First-principles data

## Fe2SiZn (P4/mmm)
PBEsol results
D(E) averaged from about 0.2 eV below to about 0.2 eV above E_F: 0.901 states/eV per atom
avg. Fermi velocity v_F: 2.805 10⁵ m/s
spin polarisation near the Fermi level: -66.30 %
Hill shear modulus: 105.2 GPa
modulus of elasticity (Hill average): 269.6 GPa
C11: 302.7 GPa

## Hf2Ni3CuGa2 (P3m1)
r2SCAN results
D(E) averaged from about 0.2 eV below to about 0.2 eV above E_F: 0.368 states/eV per atom

## MnRhAu (P4/nmm)
MACE-MPA-0 (machine-learned potential) results
remark: without LO-TO splitting
highest phonon wavenumber at q = 0 (without LO–TO splitting): 215 cm⁻¹

## Co2Ge2PdPt (Amm2)
PBEsol results
ΔH_f: -0.16 eV per atom

## IrMgSc2 (P4/mmm), biaxially strained by -0.5% in the (110) plane
HSE12s results
D(E) averaged from about 0.2 eV below to about 0.2 eV above E_F: 0.359 states/eV per atom
avg. Fermi velocity v_F: 6.630 10⁵ m/s

## CdNi5P (P4/mmm)
PBEsol results
remark: without LO-TO splitting
highest phonon wavenumber at q = 0 (without LO–TO splitting): 394 cm⁻¹

## CdI3 (C2)
r2SCAN results
optical absorption threshold at 10 per micron: 2.512 eV
589 nm reflectivity: 20.49 %
index of refraction at 589 nm: 2.654
index of refraction at 193 nm: 2.073
absorption index k at 193 nm: 0.878

## C16H14IN3S2 (P1)
r²SCAN+D3(BJ) results
volume: 11.2 Å3/atom

## BaBiNaZn (F-43m), fixed NaBaHgBi cell
HSE06 results
calculated energy gap: 0.95 eV

## wolframite-type InVO4 (P2/c), +2% biaxial strain in the (100) plane
r2SCAN results
remark: doubtful
CBM effective mass: 2.61 m_e

## Pb2SeTe (Pmn21)
rev-vdW-DF2 results
ΔH_f: -0.46 eV per atom

## MgSe2 (P-3m1)
rev-vdW-DF2 results
volume: 22.5 Å3/atom

## S5Se3Sn3W (Cm)
SevenNet-0 (machine-learned potential) results
remark: without LO-TO splitting
highest phonon wavenumber at q = 0 (without LO–TO splitting): 291 cm⁻¹

## AuGeLa (P63mc)
r2SCAN results
remark: doubtful: the average over energy may be far from the value at the Fermi level itself, and can even change the other way
D(E) averaged from about 0.2 eV below to about 0.2 eV above E_F: 0.273 states/eV per atom

## FeCo4Pt (P6/mmm)
HSE06 results
remark: doubtful: it includes the strain energy of another functional's geometry
ΔH_f: -0.19 eV per atom

## tin selenide (I4/m)
r2SCAN results
volume: 34.2 Å3/atom
experiment: SnSe (Fm-3m): volume 27.27 Å³/atom (diffraction)